Simulation summary

- PtY (Cmcm): r2SCAN density of states within about 0.2 eV of the Fermi energy 0.675 states/eV per atom, average Fermi velocity 4.845 10⁵ m/s, directionally averaged bare plasma frequency 4.972 eV, direction-averaged resistivity scaling figure of merit (ρ_0λ) 11.73 10⁻¹⁶ Ω m²
- Bi₃Sc₄Lu₂Te₃ (C2/m): PET-OMAD-S (machine-learned potential) ΔH_f -0.9 eV/atom
- Ti2VMo2 (R-3m): PBEsol ΔH_f -0.1 eV/atom
- PbS (lead sulfide) (R3m): HSE06 V/N 32 Å³/atom [measured: PbS (Fm-3m): volume = 25.86 Å³/atom (120 K, diffraction)]